According to rVV10, Be substituting for Sb (next to 3 Se and 3 Te) in Sb2Se2Te (space group R3m) (25% Be) has a computed largest spacing between adjacent energy levels near the Fermi level of 0.532 eV and a computed energy of the lowest unoccupied state relative to the highest occupied state of 0.000 eV. According to HSE, an iron substitutional on palladium (FePd) in BaLa₂PdO₅ (space group P4/mbm) (substituted fraction x = 1/4) has a computed largest spacing between adjacent energy levels near the Fermi level of 3.270 eV, a computed energy of the lowest unoccupied state relative to the highest occupied state of 3.270 eV, a net spin magnetisation per cell of 4 μB and a maximum atom-resolved spin moment of 3.523 μB. According to AM05, a carbon substitutional on arsenic (CAs) (site 5 of 8) in In₂Ga₃Al₃As₈ (space group R3m) (dopant: C, 12.5%) has a computed largest spacing between adjacent energy levels near the Fermi level of 0.347 eV and a computed energy of the lowest unoccupied state relative to the highest occupied state of 0.000 eV. According to HSE, 3R beta-CuCNS (space group R3m) has a computed largest spacing between adjacent energy levels near the Fermi level of 3.530 eV and a computed energy of the lowest unoccupied state relative to the highest occupied state of 3.530 eV. Experimentally, it has a band gap of 3.6 eV (beta, hexagonal (rhombohedral), powder, UV-visible absorption). According to r²SCAN+D3(BJ)-ATM, an iridium substitutional on zinc (IrZn) in gahnite (ZnAl₂O₄) (substituted fraction x = 1/8) has a computed largest spacing between adjacent energy levels near the Fermi level of 2.267 eV and a computed energy of the lowest unoccupied state relative to the highest occupied state of 2.267 eV. According to GW (G₀W₀@HSE06), a barium substitutional on rubidium (BaRb) (4-fold site) in Rb₂PdO₂ (space group Cmc2₁) (substituted fraction x = 1/12) (remark: doubtful) has a computed largest spacing between adjacent energy levels near the Fermi level of 2.040 eV and a computed energy of the lowest unoccupied state relative to the highest occupied state of 2.040 eV. At the GW (G₀W₀@r²SCAN) level, a neutral sulfur-site vacancy (VS) (site 3 of 3) in Cd₃Zn₃TeS₃Se₂ (space group Cm) (36-atom host supercell) shows a computed largest spacing between adjacent energy levels near the Fermi level of 2.279 eV and a computed energy of the lowest unoccupied state relative to the highest occupied state of 2.279 eV. According to r²SCAN, a neutral mercury-site vacancy (VHg) (site 2 of 2) in Cd₃Hg₂ZnTe₆ (space group Pm) (24-atom host supercell) has a computed largest spacing between adjacent energy levels near the Fermi level of 0.836 eV and a computed energy of the lowest unoccupied state relative to the highest occupied state of 0.000 eV.